{"formula": "palmierite-type Ba₃V₂O₈", "case": "under an applied pressure of 12 GPa", "xc": "HSE06+BSE", "binding energy of the lowest direct exciton [eV]": 1.754, "energy of the lowest bright exciton [eV]": 4.047, "refractive index at 589 nm with excitons": 2.061}
{"formula": "Hf6N2O", "sg": "P-31m", "case": "at 5 GPa", "xc": "HSE", "density of states within about 0.2 eV of the Fermi level [states/eV per atom]": 0.497}
{"formula": "Cd₃Zn₄Se₇ (cadmium zinc selenide)", "sg": "R3m", "case": "(0001) in-plane biaxial strain of +2%, no out-of-plane cell relaxation", "xc": "r²SCAN+D4", "energy relative to the unstrained cell [meV/atom]": 7.988, "mean in-plane stress, positive in tension [GPa]": 2.453}
{"formula": "RbClF", "sg": "I4/mmm", "xc": "r²SCAN", "formation energy [eV/atom]": -2.00}
{"formula": "CoSnSb (cobalt tin antimonide)", "sg": "F-43m", "xc": "N12", "volume [Å³/atom]": 19.2}
{"formula": "MgSiS₃", "sg": "R-3", "xc": "rVV10", "volume [Å³/atom]": 18.3}
{"formula": "Ta₆WPt intermetallic", "sg": "I4/mmm", "xc": "HSE", "lowest optical phonon at the zone centre (negative if imaginary) [cm⁻¹]": 98.95}
{"formula": "AuCu₂Zn intermetallic", "sg": "I4/mmm", "xc": "optB88-vdW", "density of states within about 0.2 eV of the Fermi level [states/eV per atom]": 0.287, "mean Fermi velocity [10⁵ m/s]": 11.82}
{"formula": "Ti₃Se₂S₄", "sg": "C2/m", "xc": "rVV10", "density of states within about 0.4 eV of the Fermi level [states/eV per atom]": 0.319, "shear modulus (Hill average) [GPa]": 25.15, "Young's modulus (Hill average) [GPa]": 62.29, "highest zone-centre vibration of the computed cell [cm⁻¹]": 336.8, "energy of mixing from TiSe2 and TiS2 in the P-3m1 structure [meV/atom]": 2.202, "Poisson's ratio (Hill average)": 0.238}
{"formula": "Pb2Cd2S3Se", "sg": "R-3m", "xc": "LDA", "formation energy [eV/atom]": -0.57}
{"formula": "VPd₃ intermetallic", "sg": "Pm-3m", "xc": "GGA-PBEsol", "density of states within about 0.2 eV of the Fermi level [states/eV per atom]": 1.143, "mean Fermi velocity [10⁵ m/s]": 2.231, "spin polarisation near the Fermi level [%]": 89.91, "shear modulus (Hill average) [GPa]": 98.20, "Young's modulus (Hill average) [GPa]": 255.2, "elastic constant C11 [GPa]": 301.0, "measured": "VPd3 (I4/mmm): shear modulus 75.5 GPa (ultrasonic sound velocities at 10 MHz)"}
{"formula": "Ca4MgS5", "sg": "Immm", "xc": "SevenNet-l3i5+D3(BJ) (machine-learned potential)", "formation energy [eV/atom]": -2.16}
{"formula": "Ni4TeS3", "sg": "Pm", "xc": "r²SCAN+rVV10", "remark": "without LO-TO splitting", "highest zone-center phonon [cm-1]": 364}
{"formula": "In3AlAs4", "sg": "P-43m", "xc": "r²SCAN", "volume [Å³/atom]": 26.9}
{"formula": "Ag₂GeO₃", "sg": "P2₁2₁2₁", "xc": "HSE", "calculated band gap [eV]": 1.49, "measured": "Ag2GeO3 (phase not stated): band gap 1.8 eV"}
{"formula": "Zr₂MoAu intermetallic", "sg": "Fm-3m", "xc": "r²SCAN", "density of states within about 0.2 eV of the Fermi level [states/eV per atom]": 0.765, "mean Fermi velocity [10⁵ m/s]": 4.342, "Drude plasma energy (mean over directions) [eV]": 4.875, "resistivity times mean free path, ρλ (mean over directions) [10⁻¹⁶ Ω m²]": 9.905}
{"formula": "Pt₃IrSi₂ (platinum iridium silicide)", "sg": "P-4m2", "xc": "HSE12s", "volume [Å³/atom]": 14.9}
{"formula": "Zr3W2", "sg": "I4/mmm", "case": "on the lattice of Ta3W2", "xc": "PET-OMat-S (machine-learned potential)", "lowest optical phonon at the zone centre (negative if imaginary) [cm⁻¹]": 71.39}
{"formula": "MoIrCuAl₃ intermetallic", "sg": "P2/m", "xc": "GGA-PBEsol", "mean distance from the Mo site to its 10 nearest neighbours [Å]": 2.611}
{"formula": "MoGeSi", "sg": "Fdd2", "xc": "HSE03", "calculated band gap [eV]": 0.00}
{"formula": "wurtzite-stannite MgCu₂SiSe₄", "xc": "r²SCAN", "lattice constant a [Å]": 7.955, "lattice constant b [Å]": 6.782, "lattice constant c [Å]": 6.514, "density [g/cm³]": 4.681, "mean distance to the nearest neighbour [Å]": 2.357, "shortest distance from Mg to its first shell of neighbours [Å]": 2.558, "measured": "a = 7.953, b = 6.797, c = 6.507 Å (293 K, diffraction, on the paper's own axes), density 4.676 g/cm³ (orthorhombic, single crystal, calculated from X-ray cell)"}
{"formula": "Co₃NiCu₈ intermetallic", "sg": "P-3m1", "xc": "PBEsol+DMFT", "calculated band gap [eV]": 0.00}
{"formula": "Cu₂CdVS₂Se₂", "sg": "Fmm2", "case": "lattice fixed to that of Cu₂CdSnS₂Se₂", "xc": "r²SCAN", "remark": "without LO-TO splitting", "highest zone-center phonon [cm-1]": 356}
{"formula": "Li₂SrPbSb₂ (lithium strontium lead antimonide)", "sg": "P-3m1", "xc": "TASK", "hole mass (harmonic mean over directions) [m_e]": 0.292, "median energy of the optical transitions [eV]": 2.795}
{"formula": "BaPdTe₂O₆", "sg": "C2/c", "xc": "HSE", "calculated band gap [eV]": 3.34}
{"formula": "ordered W₀.₅Mo₀.₅Pt", "sg": "Pmm2", "xc": "EAM (force field)", "remark": "without LO-TO splitting", "highest zone-center phonon [cm-1]": 166}
{"formula": "Zn3S2Te", "sg": "P3m1", "xc": "WC", "calculated smallest direct gap [eV]": 0.182}
{"formula": "CsAgHfF6", "sg": "P312", "case": "+2.25% shear strain between [1-100] and [11-20]", "xc": "HSE", "calculated band gap [eV]": 5.45}
{"formula": "MnFeZn4", "sg": "P4/mmm", "case": "+1.6% uniaxial strain along [100]", "xc": "TM", "density of states within about 0.2 eV of the Fermi level [states/eV per atom]": 0.537, "spin polarisation near the Fermi level [%]": -28.23, "largest spin moment on one atom [μB]": 3.088}
{"formula": "ZnTe (zinc telluride)", "sg": "P6₄22", "case": "strained +2.25% in shear between [0001] and [1-100]", "xc": "HSE", "calculated band gap [eV]": 1.27, "measured": "unstrained ZnTe (cubic, F-43m): band gap 2.28 eV (300 K, direct)"}
{"formula": "Ba₂BiI (barium bismuth iodide)", "sg": "R-3m", "xc": "PET-OMAD-S (machine-learned potential)", "bulk modulus [GPa]": 19}
{"formula": "SrCu₂Te₂ (strontium copper telluride)", "sg": "I4/mmm", "case": "uniaxial [100] strain of +2.4%, laterally clamped", "xc": "HSE", "lowest optical phonon at the zone centre (negative if imaginary) [cm⁻¹]": 39.20}